| crystal | symmetry | case | method | remark | result | measured |
|---|---|---|---|---|---|---|
| orthorhombic ScAl<sub>3</sub>N<sub>4</sub> | Amm2 | - | DFT-HSE06 | - | E<sub>form</sub> -1.4 eV atom⁻¹ | - |
| monoclinic Si<sub>2</sub>TeS<sub>2</sub> | Cc | - | DD-RSH-CAM with spin-orbit coupling | - | theoretical DD-RSH-CAM minimum direct gap minus fundamental gap 0.36 eV | - |
| Cu3Zn2Al | Cmmm | - | DFT-r2SCAN | - | volume per atom 13 Å³ per atom | - |
| rhombohedral CuGaF<sub>6</sub> | R-3 | - | r²SCAN+U | - | theoretical E<sub>g</sub> 2.3 eV | - |
| Lu(SeO3)Cl | Pnma | - | DD-RSH-CAM with spin-orbit coupling | - | theoretical E<sub>g</sub> 7.8 eV | - |
| trigonal AuGeTe | P3m1 | - | DFT-r2SCAN | - | minimum over directions of the r2SCAN phonon-limited resistivity ρ at 300 K 19.12 uOhm cm; resistivity ratio of the least conductive to the most conductive direction at the r2SCAN level 1.18; r2SCAN electron-phonon resistivity at 77 K in the Ziman approximation 4.40 uOhm cm; temperature coefficient of resistivity (TCR) due to electron-phonon scattering at 300 K, calculated with r2SCAN 0.341 % per K; Drude mean free time of electrons at 300 K from the r2SCAN functional 4.3 fs; unscreened plasma frequency ω<sub>p</sub> from the r²SCAN functional 7.50 eV | - |
| rhombohedral Sb<sub>2</sub>Se<sub>2</sub>S | R-3m | - | DFT-HSE06 | - | theoretical min. direct gap 0.17 eV | Sb2Se2S (alloy, Pnma): band gap 1.25 eV (nanostructure, optical absorption) |
| Ca2HgZnSe4 | I-42m | - | DFT-HSE06 | - | theoretical min. direct gap 2.16 eV; theoretical E<sub>g</sub> (with SOC) 1.92 eV | - |
| tetragonal Hg<sub>4</sub>Te<sub>3</sub>S | I-42m | - | DFT-r2SCAN | - | K<sub>0</sub> 43 GPa | - |
| monoclinic Sm<sub>2</sub>Si<sub>2</sub>O<sub>7</sub> | P2<sub>1</sub>/c | - | DFT-HSE06 | 4f levels left out | theoretical E<sub>g</sub> 6.5 eV | - |
| rhombohedral Sb<sub>8</sub>S<sub>3</sub> | R-3m | (0001) surface plane | r²SCAN+rVV10 | - | surface energy 0.2 J m⁻² | - |
| orthorhombic La<sub>4</sub>Au<sub>2</sub>O<sub>9</sub> | Pbcn | - | DFT-r2SCAN | - | ε(0) 16 | - |